| Formula | Symmetry | Case | Theory | Calculated electronic band gap [eV] | observed |
|---|---|---|---|---|---|
| AlB2-type tungsten diboride | - | - | TASK | 0.0 | WB2 (P63/mmc): band gap 0 eV (metallic, no gap) |
| cubic aluminium orthovanadate | Fd-3m | - | TASK | 3.7 | - |
| LaYIr2Zn | Pmmm | 1 + 1 superlattice | r2SCAN | 0.0 | - |
| Ca2In2S5 | - | 2D slab, two monolayers in the same orientation, sulfur above indium | GW (G₀W₀@r2SCAN) | 2.4 | - |